Task: estimate the PBE+D3(BJ) result for the ordered CdS0.5Se0.5(11-20) surface (P3m1, No. 156) (6.4 Å thick layer).
Answer: electron affinity 4.09 eV

Task: estimate the GGA-PBE result for a (111) surface slab of Ni (nickel) (~12 Å thick, outermost Ni replaced by Cu).
Answer: electronic DOS in a window of about ±0.2 eV centered on the Fermi energy 1.295 states/eV per atom, electron spin polarization in an energy window around EF -69.61 % and maximum site-projected spin moment 0.643 μ_B

Q: What does SevenNet-0 (machine-learned potential) give for the Al3Cu(110) surface (P4/mmm, No. 123) (9.8 Å thick layer)?
A: The surface formation energy is 0.67 J m⁻².

Q: What does r²SCAN give for the WTaN2(100) surface (Pmn21, No. 31) (7.6 Å thick layer) (remark: doubtful: it includes the strain energy of another functional's geometry)?
A: The surface formation energy is 1.46 J m⁻².

Q: What does GGA-PBE give for MnCuZn2 (P4/mmm)?
A: The a-axis length is 2.713 Å, the unit cell dimension c is 7.184 Å, the density ρ is 7.830 g/cm3, the ⟨dNN⟩ is 2.623 Å and the min. internuclear distance is 2.619 Å.

Q: What does GGA-PBE give for the NbTaTiC3(110) surface (I4mm, No. 107) (4.4 Å thick layer)?
A: The ⟨dNN⟩ is 2.146 Å, the film thickness measured between the outermost atomic centers is 2.289 Å and the min. internuclear distance is 2.133 Å.

Task: estimate the HSEsol result for VNb3O8 (Immm, No. 71).
Answer: maximum site-projected spin moment 2.253 μ_B

Task: estimate the GGA-PBE result for Pd3Li (Pm-3m).
Answer: a-axis length 3.879 Å, density ρ 9.279 g/cm3, ⟨dNN⟩ 2.743 Å and min. internuclear distance 2.743 Å

Q: What does PBE+D3(BJ) give for an isolated sheet of 3R-tungsten disulfide (R3m, No. 160) (5-layer) (remark: doubtful)?
A: The ionization potential (IP) is 4.82 eV.
When WS2 (R3m) is measured, the ionisation energy is 5.74 eV (film, 1 layer).

Q: What does rSCAN give for a neutral Se monovacancy in ZnCdSSe (P3m1, No. 156) (36-atom supercell, elemental reference states) (remark: doubtful: it includes the strain energy of another functional's geometry)?
A: The defect formation enthalpy ΔHf is 3.59 eV.

Task: estimate the GGA-PBE result for the Ti3CN2(001) surface (Immm, No. 71) (13.6 Å thick layer).
Answer: WF 2.94 eV

Q: What does LDA give for NiPtSi2 (Pmn21, No. 31)?
A: The a-axis length is 3.474 Å, the unit-cell parameter b is 5.322 Å, the unit cell dimension c is 5.741 Å, the density ρ is 9.698 g/cm3, the ⟨dNN⟩ is 2.332 Å and the min. internuclear distance is 2.330 Å.